Simulation summary

Sr$_7$ZrSi$_6$O$_{21}$ [R$\bar{3}$] by an estimate of Ce³⁺'s light (PBEsol ΔSCF and a learned potential's force constants, scaled to measurement) -> estimated Ce³⁺ 5d→4f emission energy 3.45 eV